| Formula | Symmetry | Case | Method | Theoretical direct band gap [eV] | experiment |
|---|---|---|---|---|---|
| AlGa2InS6 | #8 | - | HSE06@PBE | 2.585 | - |
| ClI2Na3(11-20) | #164 | 4.4 Å thick | HSE | 4.625 | - |
| wurtzite magnesium telluride(10-10) | #186 | 11.9 Å thick | DFT-LDA | 2.294 | bulk MgTe (β, wurtzite, P63mc): band gap 3.49 eV (direct) |
| boron nitride (BN) | #187 | two-dimensional crystal, 4-layer-thick film | GLLB-SC | 7.564 | BN (hexagonal (layered), P63/mmc): smallest direct gap 6.42 eV (film, 300 K, photocurrent excitation spectroscopy) |